DFT results

Within HLE17, Rb6Ag3Cr3SeCl17 (space group P1) is found to have a largest local spin magnetic moment μ$_{spin}$ of 3.247 Bohr magnetons.
Within HSE06, a (11-20) film of CsReCl6 (about 14 Å thick (on the ordered crystal's own axes)) is found to have a largest local spin magnetic moment μ$_{spin}$ of 1.372 Bohr magnetons.
A sheet of AuCoF6 (space group P-1) (3 layers) was studied in r2SCAN+rVV10, where its largest local spin magnetic moment μ$_{spin}$ equals 3.035 Bohr magnetons.
Within WC, a neutral vacancy on the indium sublattice (next to 3 P and 1 Sb) in AsIn$_{4}$P$_{2}$Sb (space group P3m1, no. 156) (supercell size: 32 atoms) is found to have a largest local spin magnetic moment μ$_{spin}$ of 0.229 Bohr magnetons.
Na$_{5}$O$_{6}$Pu (space group C2/m, no. 12) was studied in r2SCAN, where its largest local spin magnetic moment μ$_{spin}$ equals 1.183 Bohr magnetons.
MnNi$_{2}$S$_{6}$ (space group C2/m, no. 12) was studied in MS1, where its largest local spin magnetic moment μ$_{spin}$ equals 2.931 Bohr magnetons.
Within AM05, Ni6V6O20Cl (space group C2) is found to have a largest local spin magnetic moment μ$_{spin}$ of 1.460 Bohr magnetons.
The (001) surface of Pb2RuBiO6 (space group P21/c) (4.2 Å film) was studied in r2SCAN+rVV10 (remark: not the ground state), where its largest local spin magnetic moment μ$_{spin}$ equals 0.182 Bohr magnetons.
Within r2SCAN, NaLi2MoF6 (space group R-3) is found to have a largest local spin magnetic moment μ$_{spin}$ of 1.992 Bohr magnetons.
The (010) surface of K2AuCoO4 (space group Amm2) (11.1 Å film) was studied in PBEsol+U, where its largest local spin magnetic moment μ$_{spin}$ equals 1.704 Bohr magnetons.
Within HSE06, double perovskite CuO$_{6}$Sr$_{2}$W is found to have a largest local spin magnetic moment μ$_{spin}$ of 0.786 Bohr magnetons. As measured, CuO6Sr2W (I4/m) has an ordered moment of 0.57 μB (for Cu, at 3 K, by neutron diffraction, on a powder).
Within PBEsol, a (010) film of Ag3MnF7 (about 11 Å thick (on the ordered crystal's own axes)) is found to have a largest local spin magnetic moment μ$_{spin}$ of 2.487 Bohr magnetons.
Within optPBE-vdW, NiAu (space group P4/nmm) (remark: doubtful: the k-mesh, or the interpolation on it, may be too coarse) is found to have a largest local spin magnetic moment μ$_{spin}$ of 0.432 Bohr magnetons.
A two-dimensional (2D) nanosheet of Pt$_{3}$S$_{3}$Se$_{7}$V$_{2}$ (space group Cm, no. 8) (2 ML) was studied in HSE06+D3(BJ), where its largest local spin magnetic moment μ$_{spin}$ equals 1.262 Bohr magnetons.
Within r2SCAN+rVV10, CoPtF6 (space group P-31c) is found to have a largest local spin magnetic moment μ$_{spin}$ of 2.675 Bohr magnetons.
Within r2SCAN, the S$_{4}$VZr(010) surface (space group Pc, no. 7) (6.0 Å thick) is found to have a largest local spin magnetic moment μ$_{spin}$ of 1.091 Bohr magnetons.
CGd$_{3}$I$_{3}$ (space group P2$_{1}$/m, no. 11) was studied in HISS, where its largest local spin magnetic moment μ$_{spin}$ equals 7.119 Bohr magnetons.
Within PBEsol+U, the FeINaO$_{6}$(11$\bar{2}$0) surface (space group P312, no. 149) (7.5 Å thick) is found to have a largest local spin magnetic moment μ$_{spin}$ of 4.101 Bohr magnetons.
Within r2SCAN0, Sn substituting for Bi in K4Na2AsBi (space group P-6m2) (1 in 4) is found to have a largest local spin magnetic moment μ$_{spin}$ of 0.521 Bohr magnetons.
Br$_{3}$Cl$_{3}$KV$_{2}$ (space group Cm, no. 8) was studied in HSE06, where its largest local spin magnetic moment μ$_{spin}$ equals 2.332 Bohr magnetons.
SrFeO6I (space group P312) was studied in AM05+U (remark: not the ground state), where its largest local spin magnetic moment μ$_{spin}$ equals 4.272 Bohr magnetons.
Within HSE06, Fe$_{2}$Ga$_{2}$S$_{5}$ (space group P6$_{3}$/mmc, no. 194) (remark: not the ground state) is found to have a largest local spin magnetic moment μ$_{spin}$ of 3.613 Bohr magnetons.
HfO$_{4}$V (space group Pmc2$_{1}$, no. 26) was studied in rSCAN, where its largest local spin magnetic moment μ$_{spin}$ equals 1.042 Bohr magnetons.
Within GAM, Ba$_{3}$Fe$_{2}$O$_{9}$Zr (space group P$\bar{3}$m1, no. 164) is found to have a largest local spin magnetic moment μ$_{spin}$ of 3.394 Bohr magnetons.